DFT results

Al$_5$GaP$_6$ in P3m1 | HSE06@PBE | calculated minimum direct energy gap: 2.783 eV
C$_2$SiW in P3m1, (0001) in-plane biaxial strain of -1% | DFT-PBEsol | energy difference ΔE with respect to the unstrained lattice: 3.298 meV atom⁻¹ | mean in-plane stress (negative in compression): -4.686 GPa
B20 nickel monosilicide, uniaxial strain ε = +2% along [001] | DFT-PBE | average volume per atom: 11.6 Å³ per atom [experimental value: unstrained NiSi (Pnma): volume = 12.09 Å³/atom (diffraction)]
rutile SnO2 in P42/mnm, -1.5% biaxial strain in the (001) plane | PW91 | calculated minimum direct energy gap: 0.191 eV [experimental value: SnO2 (P42/mnm): band gap = 3.5 eV (n-type electrode)]
ordered InP$_{0.5}$Sb$_{0.5}$ in P3m1 | PET-OMAD-S (machine-learned potential) | Voigt–Reuss–Hill shear modulus: 22.04 GPa | aggregate Young's modulus Y (VRH): 57.66 GPa | C11: 77.81 GPa | C12: 37.92 GPa | C13: 29.34 GPa | C33: 103.7 GPa
VIr3 in I4/mmm | DFT-PBEsol | ρ$_{calc}$: 19.04 g/cm^3 | nearest-neighbor distance averaged over all atoms: 2.683 Å | cell parameter a: 3.802 Å | lattice constant c: 7.574 Å | average of the 12 shortest interatomic distances from the Ir site: 2.685 Å
Al$_3$MnN in P4/mmm | DFT-PBEsol | average volume per atom: 12.7 Å³ per atom
FePbRu$_2$ in Fm$\bar{3}$m | DFT (LDA) (remark: doubtful) | near-Fermi-level density of states (DOS, window half-width ≈ 0.2 eV): 0.848 states/eV per atom | electron spin polarization in an energy window around E$_F$: 27.26 %
C$_5$MoTi$_2$Zr$_2$ in R3m, (0001) in-plane biaxial strain of -1.5% | MACE-MPA-0 (machine-learned potential) | average volume per atom: 11.2 Å³ per atom
ordered PbS$_{0.5}$Se$_{0.5}$, two-dimensional structure, both in-plane lattice constants changed by -1.5% | DFT-PBEsol (remark: doubtful) | ionization potential (IP): 4.22 eV
Al$_5$GaN$_6$ in P31m, (11$\bar{2}$0) in-plane biaxial strain of -2% | DFT-PBE | average volume per atom: 10.5 Å³ per atom
CuPt-ordered InP$_{0.5}$As$_{0.5}$ in R3m, (0001) in-plane biaxial strain of +1.5% | DFT-PBE | lowest zone-center optical phonon frequency (negative if imaginary): 48.08 cm^-1
platinum monogermanide in P6$_3$mc | WC | calculated band gap: 0.00 eV [experimental value: PtGe (Pnma): band gap = 0 eV (a metal, no gap)]
GeS in R3m | DFT-PBEsol (remark: doubtful: it includes the strain energy of another functional's geometry) | formation energy: -0.29 eV/atom [experimental value: GeS (Pnma): formation enthalpy = -69 kJ/mol, or -0.358 eV/atom (298 K)]
AlB$_6$Sb$_7$ in R3 | DFT-r2SCAN | calculated band gap: 0.88 eV
NbPdSe$_6$Ta in Cm, (001) in-plane biaxial strain of -0.75% | r²SCAN+rVV10 | average volume per atom: 22.0 Å³ per atom
Co$_3$Ge$_2$Mn$_3$ in Amm2 | r²SCAN+rVV10 | near-Fermi-level density of states (DOS, window half-width ≈ 0.2 eV): 0.524 states/eV per atom | electron spin polarization in an energy window around E$_F$: -18.66 % | largest local magnetic moment (spin contribution): 3.555 μB
BaCl$_2$F$_2$Sr in Imma, uniaxial strain ε = -0.75% along [001] | DFT-PBE | hole conductivity effective mass (directional harmonic mean): 1.531 m_0 | energy difference ΔE with respect to the unstrained lattice: 0.176 meV atom⁻¹ | uniaxial stress (tension positive): -0.261 GPa
titanium(IV) oxide in P4$_2$/mnm, same cell size and shape as GeO$_2$ | DFT-PBEsol | lowest zone-center optical phonon frequency (negative if imaginary): -72.34 cm^-1 | average high-frequency dielectric constant: 7.857 | n$_{avg}$ (long-wavelength limit, mean over directions): 2.803 [experimental value: unstrained TiO2 (rutile, P42/mnm): electronic permittivity = 7.37 (weighted mean over directions), refractive index = 2.616 (at 589 nm, lower of two principal indices)]
vanadium(III) nitride in P$\bar{6}$m2, same cell size and shape as TaN | DFT-PBE | mean carrier speed at the Fermi energy: 2.037 10⁵ m/s
La8N4S3Se3 in Pm | revPBE | calculated band gap: 1.05 eV
neodymium hexaboride in Pm$\bar{3}$m, 2.5 GPa | SCAN | magnetic moment: 0.48 μB per atom
ordered W$_{0.5}$Mo$_{0.5}$O$_3$ in P2$_1$, uniaxial strain ε = +1% along [100] | DFT-PBEsol | average volume per atom: 13.8 Å³ per atom
Co in Im-3m | revPBE (remark: doubtful: the cell is unstable against strain in DFT) | C11: 181.6 GPa | C12: 193.2 GPa | C44: 128.2 GPa
strontium zirconium trioxide in R3m | PET-OMAD-S (machine-learned potential) | average volume per atom: 14.1 Å³ per atom [experimental value: SrZrO3 (Pnma): volume = 13.79 Å³/atom (diffraction)]
ZrTaTe4 in P-3m1 | rev-vdW-DF2 | near-Fermi-level density of states (DOS, window half-width ≈ 0.2 eV): 0.565 states/eV per atom
B82 InNi$_2$ | PW91 (remark: doubtful) | near-Fermi-level density of states (DOS, window half-width ≈ 0.2 eV): 0.632 states/eV per atom
ordered Cd$_{0.5}$Zn$_{0.5}$O in P3m1 | DFT-HSE06 | calculated minimum direct energy gap: 1.240 eV
GdNi2B2C in I4/mmm | PET-OMat-S (machine-learned potential) | average volume per atom: 11.0 Å³ per atom
HfZr2TiN4 in Imma, Imma order with 46% unlike pairs | DFT-PBE | near-Fermi-level density of states (DOS, window half-width ≈ 0.4 eV): 0.369 states/eV per atom | energy relative to the ordered Cmmm structure: -14.13 meV atom⁻¹
LaOBiS2 in P4/nmm, +1.5% uniaxial strain along [110] | r²SCAN+rVV10 | hole conductivity effective mass (directional harmonic mean): 0.266 m_0 | energy difference ΔE with respect to the unstrained lattice: 2.306 meV atom⁻¹ | uniaxial stress (tension positive): 2.141 GPa
C$_2$Ge$_2$PbSi$_3$ in Cmm2, 5 GPa | DFT (LDA) | near-Fermi-level density of states (DOS, window half-width ≈ 0.2 eV): 0.256 states/eV per atom